First-principles data

Crystal, Space group, Case, Functional, Result, experiment
Mo2InAgO8, "I-4, tetragonal", pressure: 5 GPa, PBE, unit cell dimension a 5.107 Å; cell length c 11.15 Å; theoretical density 6.198 g/cc; ⟨dNN⟩ 1.888 Å; smallest first-neighbour distance of oxygen 1.795 Å; maximum first-shell bond length around oxygen 1.795 Å, -
ZrRb2ClI5, "I4mm, tetragonal", pressure: 2 GPa, PBE, unit cell dimension a 8.013 Å; cell length c 10.69 Å; theoretical density 4.510 g/cc; ⟨dNN⟩ 2.989 Å; average Zr-site bond length (first coordination sphere) 2.429 Å, -
CoRhRuTa, "Pmmm, orthorhombic", -1.5% uniaxial deformation along [010], PBEsol, unit cell dimension a 3.765 Å; b-axis lattice constant 3.714 Å; cell length c 3.825 Å; theoretical density 13.78 g/cc; ⟨dNN⟩ 2.644 Å; smallest first-neighbour distance of tantalum 2.644 Å, -
Ga4SnO8, C2/m, -, PBE, unit cell dimension a 12.34 Å; b-axis lattice constant 3.138 Å; cell length c 9.726 Å; theoretical density 5.557 g/cc; ⟨dNN⟩ 1.913 Å; lattice angle β of the conventional cell 123.5 degrees, -
GaLaBaO4, "I4mm, tetragonal", -3% uniaxial deformation along [001], PBE, unit cell dimension a 4.015 Å; cell length c 12.61 Å; theoretical density 6.700 g/cc; ⟨dNN⟩ 2.155 Å; smallest first-neighbour distance of oxygen 2.011 Å; mean lateral strain ε_lat 1.099 %, -
beta-brass (ZnCu), -, -, r2SCAN, unit cell dimension a 2.923 Å; theoretical density 8.572 g/cc; ⟨dNN⟩ 2.531 Å; smallest first-neighbour distance of copper 2.531 Å; maximum first-shell bond length around copper 2.531 Å, "a = 2.945 Å (CsCl type), density 8.32 g/cm³ (zhanghengite, calculated from X-ray cell)"
Al2Au6Gd3, "Im-3m, cubic", -, PBE+U, unit cell dimension a 9.906 Å, -
Al3Cu2, "P-3m1, trigonal", (0001) in-plane biaxial strain of +1.6%, PBE, unit cell dimension a 4.209 Å; cell length c 5.011 Å; theoretical density 4.494 g/cc; ⟨dNN⟩ 2.478 Å; smallest first-neighbour distance of copper 2.459 Å; maximum first-shell bond length around copper 2.899 Å, "unstrained Al3Cu2 (τ3, P-3m1): a = 4.106, c = 5.094 Å"
cubic perovskite RbZnF3, Pm-3m, -, PBEsol, unit cell dimension a 4.104 Å; theoretical density 4.992 g/cc; ⟨dNN⟩ 2.222 Å; smallest first-neighbour distance of fluorine 2.052 Å; maximum first-shell bond length around fluorine 2.052 Å, a = 4.122 Å
CdCaO2, "P4/mmm, tetragonal", (001) in-plane biaxial strain of +3.6%, PBE, unit cell dimension a 3.521 Å; cell length c 4.676 Å; theoretical density 5.286 g/cc; ⟨dNN⟩ 2.338 Å; smallest first-neighbour distance of oxygen 2.338 Å; maximum first-shell bond length around oxygen 2.489 Å, -
GaInTeSe, "Ima2, orthorhombic", -, r2SCAN, unit cell dimension a 6.520 Å; b-axis lattice constant 8.401 Å; cell length c 8.360 Å; theoretical density 5.673 g/cc; ⟨dNN⟩ 2.694 Å, -
ZnCd2S2Se, "Imm2, orthorhombic", (010) in-plane biaxial strain of -0.8%, PBE, unit cell dimension a 4.079 Å; b-axis lattice constant 4.176 Å; cell length c 17.59 Å; theoretical density 4.805 g/cc; ⟨dNN⟩ 2.490 Å; smallest first-neighbour distance of selenium 2.488 Å, -
AlGaAsSb, "P3m1, trigonal", (0001) in-plane biaxial strain of -0.5%, PBE, unit cell dimension a 4.211 Å; cell length c 6.980 Å; theoretical density 4.544 g/cc; ⟨dNN⟩ 2.544 Å; smallest first-neighbour distance of antimony 2.632 Å; maximum first-shell bond length around antimony 2.689 Å, -
NiSmRbTe3, "Cmcm, orthorhombic", -, PBE, unit cell dimension a 4.362 Å; b-axis lattice constant 17.85 Å; cell length c 10.70 Å, -
In2BAlN4, "I-4, tetragonal", (001) in-plane biaxial strain of +2%, PBEsol, unit cell dimension a 4.655 Å; cell length c 8.313 Å; theoretical density 5.962 g/cc; ⟨dNN⟩ 1.792 Å; smallest first-neighbour distance of indium 2.157 Å; maximum first-shell bond length around indium 2.220 Å, -
Sn4S5SeTe2, "Cm, monoclinic", (010) in-plane biaxial strain of +3%, PBEsol, unit cell dimension a 13.62 Å; b-axis lattice constant 7.227 Å; cell length c 8.054 Å; theoretical density 4.986 g/cc; ⟨dNN⟩ 2.648 Å; smallest first-neighbour distance of selenium 2.683 Å, -
Sc3InGa2N6, Cm, +1.5% biaxial strain in the (001) plane, PBEsol, unit cell dimension a 16.36 Å; b-axis lattice constant 3.197 Å; cell length c 5.377 Å; theoretical density 5.973 g/cc; ⟨dNN⟩ 2.134 Å; smallest first-neighbour distance of gallium 2.068 Å, -
Hf4CN2, "I-4m2, tetragonal", -2.25% uniaxial deformation along [110], PBE, unit cell dimension a 4.541 Å; cell length c 9.243 Å; theoretical density 13.15 g/cc; ⟨dNN⟩ 2.242 Å; smallest first-neighbour distance of carbon 2.273 Å; maximum first-shell bond length around carbon 2.305 Å, -
SnSiO4, Pc, +3% uniaxial strain along [010], PBEsol, unit cell dimension a 5.221 Å; b-axis lattice constant 5.485 Å; cell length c 9.042 Å; theoretical density 3.311 g/cc; ⟨dNN⟩ 1.686 Å; smallest first-neighbour distance of tin 1.940 Å, -
Fe4ErC4, "P42/nmc, tetragonal", -, PBE, unit cell dimension a 4.842 Å; cell length c 6.905 Å, -
CoKO2, "Cmme, orthorhombic", (001) in-plane biaxial strain of +2%, LDA, unit cell dimension a 5.319 Å; b-axis lattice constant 5.322 Å; cell length c 7.604 Å; theoretical density 4.013 g/cc; ⟨dNN⟩ 2.018 Å; smallest first-neighbour distance of oxygen 1.722 Å, "unstrained CoKO2 (tetragonal, P4/nmm): density 3.65 g/cm³ (powder, directly measured, not X-ray density)"
Zn2SiO4, "Pbam, orthorhombic", -, PBEsol, unit cell dimension a 4.926 Å; b-axis lattice constant 9.368 Å; cell length c 2.778 Å; theoretical density 5.773 g/cc; ⟨dNN⟩ 1.855 Å; shortest interatomic distance involving Zn 1.967 Å, "Zn2SiO4 (willemite, R-3): density 3.9 g/cm³"
ordered In0.5Al0.5N, "P3m1, trigonal", -, PBEsol, unit cell dimension a 3.312 Å; cell length c 16.30 Å; theoretical density 5.464 g/cc; ⟨dNN⟩ 1.966 Å, -
SnCdO3, "C2/m, monoclinic", (001) in-plane biaxial strain of -1%, r2SCAN, unit cell dimension a 12.15 Å; b-axis lattice constant 3.232 Å; cell length c 6.787 Å; theoretical density 7.034 g/cc; ⟨dNN⟩ 2.068 Å; smallest first-neighbour distance of tin 1.991 Å, "unstrained SnCdO3 (perovskite type, Pnma): density 7.615 g/cm³ (X-ray cell volume)"
Al2NP, "P3m1, trigonal", -, PBEsol, unit cell dimension a 3.458 Å; cell length c 5.772 Å; theoretical density 2.749 g/cc; ⟨dNN⟩ 2.025 Å, -
SnTi2Sr3O9, "P4/mmm, tetragonal", -, PBEsol, unit cell dimension a 3.959 Å; cell length c 11.84 Å; theoretical density 5.560 g/cc; ⟨dNN⟩ 2.116 Å; smallest first-neighbour distance of oxygen 1.920 Å; maximum first-shell bond length around oxygen 2.066 Å, -
ZrSi3C2Ge2, "P3m1, trigonal", pressure: 4 GPa, PBE, "unit cell dimension a 3.102 Å; cell length c 14.07 Å; theoretical density 4.882 g/cc; ⟨dNN⟩ 2.131 Å; ⟨dNN⟩ (Zr site, 4-fold coordination) 2.795 Å", -
rhombohedral FeBiO3, -, (0001) in-plane biaxial strain of -0.75%, PBEsol, unit cell dimension a 5.503 Å; cell length c 13.73 Å; theoretical density 8.658 g/cc; ⟨dNN⟩ 2.006 Å; smallest first-neighbour distance of bismuth 2.310 Å; maximum first-shell bond length around bismuth 2.424 Å, "unstrained FeBiO3 (R3c): density 8.38 g/cm³ (bulk); unstrained FeBiO3 (trigonal, R3c): a = 5.588, c = 13.867 Å"
VW3S7Se, "P3m1, trigonal", (0001) in-plane biaxial strain of -2.4%, PBE+D3(BJ), unit cell dimension a 3.091 Å; cell length c 24.26 Å; theoretical density 7.493 g/cc; ⟨dNN⟩ 2.386 Å; smallest first-neighbour distance of sulfur 2.325 Å; maximum first-shell bond length around sulfur 2.395 Å, -
Ga2InP3, "P3m1, trigonal", (0001) in-plane biaxial strain of +1.5%, PBEsol, unit cell dimension a 4.004 Å; cell length c 9.637 Å; theoretical density 4.309 g/cc; ⟨dNN⟩ 2.389 Å; smallest first-neighbour distance of gallium 2.347 Å; maximum first-shell bond length around gallium 2.423 Å, -
ScAlO3, "P3m1, trigonal", -, PBE+D3(BJ), unit cell dimension a 3.131 Å; cell length c 6.564 Å; theoretical density 3.574 g/cc; ⟨dNN⟩ 1.881 Å, "ScAlO3 (perovskite, Pnma): density 4.28 g/cm³"
Ti2SrBaO6, "Fm-3m, cubic", -4.5% uniaxial deformation along [111], PBEsol, unit cell dimension a 7.828 Å; theoretical density 5.782 g/cc; ⟨dNN⟩ 2.109 Å; smallest first-neighbour distance of strontium 2.715 Å; maximum first-shell bond length around strontium 2.819 Å; mean lateral strain ε_lat 1.117 %, -